Calculated properties

- YRu2CP (Cmcm): r²SCAN+rVV10 D_calc 7.68 g/cm³, E_hull (compound itself excluded from the hull) -35 meV per atom, energy of cohesion 6.59 eV/atom, DOS at the Fermi level 0.30 per eV per atom
- In3SbTe3 (Cm): HSE06 hybrid DFT calculated bandgap energy 0.76 eV
- CuHg2AlS4 (I-4): r2SCAN meta-GGA net magnetization 0.00 μB per atom
- YZrNi8B2 (P6/mmm): RPA on RPBE's orbitals, for r²SCAN's lowest face surface energy in the random phase approximation 2.28 J/m²
- Be2SnSiP4(101) surface (I-4): r2SCAN meta-GGA (remark: may be polar) surface formation energy 1.22 J/m²
- GeO (P212121): r2SCAN meta-GGA D_calc 4.77 g/cm³, E_hull (compound itself excluded from the hull) 190 meV per atom, energy of cohesion 4.53 eV/atom
- Mg2TeO5 (C2/c): r2SCAN meta-GGA D_calc 4.80 g/cm³, E_hull (compound itself excluded from the hull) 10 meV per atom, energy of cohesion 4.60 eV/atom
- MnGa31Sb24As8 (Cm): r²SCAN+rVV10 D_calc 5.54 g/cm³, E_hull (compound itself excluded from the hull) 28 meV per atom, energy of cohesion 3.19 eV/atom, DOS at the Fermi level 0.10 per eV per atom
- Gd3As2Te (P-3m1): HSE06 hybrid DFT calculated bandgap energy 0.00 eV
- BaPd2Zn3 (P6/mmm): r2SCAN meta-GGA average volume per atom 19.6 Å3/atom
- ordered ZnSe0.2S0.8 (I-4), neutral zinc vacancy: r2SCAN meta-GGA change in total supercell magnetisation on introducing a vacancy 1.26 Bohr magnetons
- GdYAl (Pnma): r2SCAN meta-GGA average volume per atom 27.0 Å3/atom
- ScNi3As2 (C2/m): DFT-LDA shear modulus 64 GPa, Young's modulus (Y) 171 GPa
- ordered Zr0.9375Ti0.0625Si (Cm): r2SCAN meta-GGA D_calc 5.53 g/cm³, E_hull (compound itself excluded from the hull) 8 meV per atom, energy of cohesion 6.11 eV/atom, DOS at the Fermi level 0.23 per eV per atom
- HgNi8Co3(PO4)8 (P1): r²SCAN+U D_calc 4.60 g/cm³, E_hull (compound itself excluded from the hull) 14 meV per atom
- Sr2RhZn(0001) surface (R3m), slab: large: learned potential, on a structure that it relaxed and DFT didn't CO adsorption energy from a machine learning potential (structure relaxed with that potential, not DFT) -0.35 eV
- MgNi15Si8O32 (C2/m): r²SCAN+U B_0 223 GPa
- Hf4N5(001) surface (I4/m): PET-MAD, on structures that it relaxed and DFT didn't (remark: on (001), O next to Hf, H to N) machine-learned force field (MLFF) energy of side-by-side H2O dissociation products at MLFF-optimized geometries -1.40 eV
- Ce5Hf2O12 (C2/m): r2SCAN meta-GGA (remark: the magnetic order is undecided) net magnetization 0.00 μB per atom
- InGeSe(0001) surface (R-3m): r²SCAN+rVV10 semilocal EA 4.83 eV, ionization potential (semilocal DFT) 5.23 eV
- ordered Hf0.75Ti0.25O2 (I-42m): HSE06 hybrid DFT calculated smallest valence-to-conduction band separation at the same k-point 5.33 eV
- Y2TiN (Immm), (001) surface: r2SCAN meta-GGA surface formation energy 0.88 J/m²
- Cd12Zn3PdTe16 (I-42m): r²SCAN+rVV10 calculated bandgap energy 0.00 eV
- Sr6ScAl(BO3)6 (R-3): r2SCAN meta-GGA average volume per atom 11.8 Å3/atom
- Sr3NiPtO6 (R-3c): r2SCAN meta-GGA net magnetization 0.00 μB per atom
- manganotapiolite (MnTa2O6): HSE06 hybrid DFT calculated smallest valence-to-conduction band separation at the same k-point 3.12 eV
- zincblende BeTe: r2SCAN meta-GGA B_0 59 GPa; vs expt.: bulk modulus = 66.8 GPa (zinc blende (B3), powder, 300 K)
- Nb3Si2 (P4/mbm): r²SCAN+rVV10 average volume per atom 15.8 Å3/atom
- CaHf2P3 (P-3m1): r2SCAN meta-GGA shear modulus 74 GPa, Young's modulus (Y) 179 GPa
- Zr2GeN (P63/mmc): the RPA on formation and cohesion (on r²SCAN's orbitals) (remark: from hcp Zr) formation energy in the random phase approximation -1.24 eV/atom
- Pd3SnP16F48 (R3m): r²SCAN+rVV10 average volume per atom 17.2 Å3/atom
- ScTa2S4 (Imm2): r2SCAN meta-GGA minimum site-exchange energy of two unlike atoms 1.22 eV